Computed values

| Formula | Space group | System | Functional | Remark | Result | measured |
|---|---|---|---|---|---|---|
| Cs₂PdC₂ | #164 | - | PBE | - | cell volume per atom 30.4 A^3/atom | volume = 29.02 Å³/atom (diffraction) |
| spinel cadmium indium oxide | - | - | HSE06@PBE | - | calculated lowest direct band-gap energy E_dir 2.522 eV | - |
| niobium disulphide | - | 2D sheet | PBEsol | without LO-TO splitting | highest phonon wavenumber at q = 0 (without LO–TO splitting) 389 cm-1 | - |
| Heusler TiNi₂Sn | - | - | PBEsol | - | cell volume per atom 13.8 A^3/atom | volume = 14.11 Å³/atom (diffraction) |
| WMoGe₂Si₂ | #38 | - | r²SCAN | - | electronic DOS in a window of about ±0.2 eV centered on the Fermi energy 0.107 states/eV per atom | - |
| Ta₂MoSi₆ | #21 | - | SCAN | - | calculated band-gap energy 0.00 eV | - |
| CsCl-type MgRh | Pm-3m | - | AM05 | - | average vF 5.854 10⁵ m/s | - |
| CoAg₃Cu₂ | #99 | at 4.5 GPa | PBE | - | electronic DOS in a window of about ±0.2 eV centered on the Fermi energy 0.717 states/eV per atom; spin polarization around the Fermi energy -58.15 %; largest atomic spin magnetic moment 1.613 Bohr magnetons | - |
| YTaO4 | I41md | on the lattice of ScTaO4 | PBE | - | effective mass of electrons 0.91 m₀ | - |
| Ga4AlSb5 | R3m | - | optB88-vdW | - | cell volume per atom 30.5 A^3/atom | - |
| ZrSnS₄ | #115 | - | PBE | - | cell volume per atom 22.0 A^3/atom | - |
| Sc₂InN₃ | #71 | at 2 GPa | PBE | - | d_max from Sc to its first coordination shell 2.288 angstrom; relative volume variation -1.056 % | - |